Experiment gives undoped InSe (R3m) a band gap of 1.35 eV (at an unstated temperature, from exciton peaks in transmission). LAK predicts that Hf_In (site 2 of 2) in γ-InSe (No. 160) (substitution level 1/14) has a calculated largest gap near EF of 0.915 eV and a calculated E_LUMO − E_HOMO of 0.000 eV. DFT-PBEsol predicts that the Ta₇Mo(11-20) surface (No. 166) (6.9 Å thick film) has a surface formation energy of 2.70 J/m^2. HISS gives the (100) surface of NiAgCu2 (I4/mmm) (7.5 Å film) (remark: doubtful) a density of states N(E) averaged over approximately EF ± 0.2 eV of 0.265 states/eV per atom. DFT-PBEsol predicts that Ba_K in β1-K₂ThF₆ (substitution level 1/12) has a total spin magnetic moment of the cell of 0.918 μ_B and a highest spin magnetic moment among all atomic sites of 0.083 μ_B. SevenNet-0 (machine-learned potential) predicts that V₂Ir₃Al (No. 123) has an E_f of -0.60 eV/atom. DFT-PBEsol gives Sc_Hf in Ba₂LaHfO₆ (No. 12) (substitution level 1/4) a density of states N(E) averaged over approximately EF ± 0.4 eV of 0.844 states/eV per atom. DFT-r2SCAN gives neutral V_In (next to 4 P) in ordered InP₀.₇₅As₀.₂₅ (No. 115) (32-atom simulation cell) an average nearest-neighbor outward relaxation at the defect site of -0.132 Å and a maximum displacement of a host atom from its unrelaxed position of 0.151 Å. DFT-r2SCAN predicts that Ge substituting for As in Sr3As2 (C2/m) (1 in 14) has a total spin magnetic moment of the cell of 1 μ_B and a highest spin magnetic moment among all atomic sites of 0.447 μ_B. DFT-r2SCAN gives Sr₃Pd₂Ge₄ (No. 12) a cell volume per atom of 24.6 Å³/atom. DFT-r2SCAN gives neutral La_Pd (9-fold site) in LaPdTl (No. 157) (27-atom simulation cell) a density of states N(E) averaged over approximately EF ± 0.4 eV of 0.649 states/eV per atom. rMGGAC predicts that neutral V_O (next to 3 Pd) in a sheet of Pd₂GeO₆ (27-atom simulation cell) (remark: doubtful) has an E_vac − E_VBM of 8.13 eV. r2SCAN+rVV10 predicts that B_C in NiC₄N₆ (No. 136) (substitution level 1/16) has a total spin magnetic moment of the cell of 9 μ_B and a highest spin magnetic moment among all atomic sites of 1.743 μ_B. GAM predicts that La₄N₂SSe₂ (No. 12) (remark: doubtful) has a mean electronic dielectric constant ε∞ of 7.492 and a static refractive index n(0) averaged over directions of 2.737. MS2 gives Ca substituting for Ir in IrO2 (P42/mnm) (1 in 8) (remark: doubtful: it includes the strain energy of another functional's geometry) a ΔE_sub of -3.22 eV. PET-MAD-S 1.6+D3(BJ) (machine-learned potential) gives In₃GaAs₂Sb₂ (No. 38) an E_f of -0.25 eV/atom. DFT-r2SCAN gives the RbMoPO₅Cl(100) surface (No. 129) (6.5 Å thick film) a highest spin magnetic moment among all atomic sites of 0.885 μ_B. r2SCAN+SOC predicts that the Hf₈C₂N₃(110) surface (No. 12) (11.0 Å thick film) has a work function Φ of 3.13 eV. r2SCAN-L predicts that UPt5 (F-43m) has a density of states N(E) averaged over approximately EF ± 0.4 eV of 1.321 states/eV per atom, a near-EF spin polarization of 63.16 % and a highest spin magnetic moment among all atomic sites of 1.082 μ_B. BEEF-vdW gives the ScHfIr₂(100) surface (No. 139) (8.8 Å thick film) a work function Φ of 4.36 eV. PET-OMat-S (machine-learned potential) gives neutral Ni_Ga (4-fold site) in La₂Ni₄InGa₃ (No. 115) (30-atom supercell, referenced to the pure elements) a formation energy of 1.00 eV. r2SCAN+rVV10 predicts that CeTi₂O₆ (No. 162) has an orientationally averaged effective hole mass (harmonic average) of 2.938 m_e. optPBE-vdW gives a neutral Co-on-Ti antisite (next to 4 Co, 1 Rh and 9 Ti) in Ti4RhCo (P4/mmm) (24-atom cell) (remark: doubtful) a total spin magnetic moment of the cell of 2.295 μ_B. DFT-HSE06 gives the FeRhCoGa(110) surface (No. 216) (6.2 Å thick film) a work function Φ of 4.66 eV. r2SCAN+SOC gives the BaCa₂Mg(110) surface (No. 123) (11.1 Å thick film) a density of states N(E) averaged over approximately EF ± 0.2 eV of 1.349 states/eV per atom. DFT-HSE06 gives Mg₃Ga₂Al (No. 72) a calculated bandgap of 0.00 eV. Experiment gives undoped SiC (21R, R3m) a band gap of 2.86 eV (4.2 K, indirect, exciton gap (exciton binding energy not added)). DFT-HSE06 gives Mn_Si (site 1 of 7) in 21R-SiC (No. 160) (x_Mn = 3.57%) a calculated largest gap near EF of 0.437 eV, a total spin magnetic moment of the cell of 3 μ_B and a highest spin magnetic moment among all atomic sites of 3.232 μ_B. DFT-PBEsol predicts that Ni₈N (No. 225) has an elastic stiffness coefficient c44 of 91.98 GPa, a highest spin magnetic moment among all atomic sites of 0.622 μ_B, a Poisson's ratio νH in the Hill approximation of 0.349, a speed of sound (longitudinal, polycrystalline) of 6.121 km/s, an isotropic aggregate VS of 2.950 km/s and an elastic Debye temperature θD of 458.1 K. DFT-HSE06 gives neutral V_Ca in CaLaPd₅As₂ (No. 123) (36-atom simulation cell) a density of states N(E) averaged over approximately EF ± 0.4 eV of 0.299 states/eV per atom. DFT-PBEsol gives ScInGa₂O₆ (No. 44) an isotropic aggregate VS of 3.660 km/s and an elastic Debye temperature θD of 544.1 K. DFT-HSE06 gives the (11-20) surface of Ba6IrPt (R-3) (7.6 Å film) a work function Φ of 2.22 eV. HLE17 predicts that a neutral Ba interstitial in BaPdP (P-6m2) (24-atom cell) (remark: doubtful) has a density of states N(E) averaged over approximately EF ± 0.4 eV of 0.269 states/eV per atom. DFT-r2SCAN gives V₄NiPd₂ (No. 65) an E_f of -0.06 eV/atom.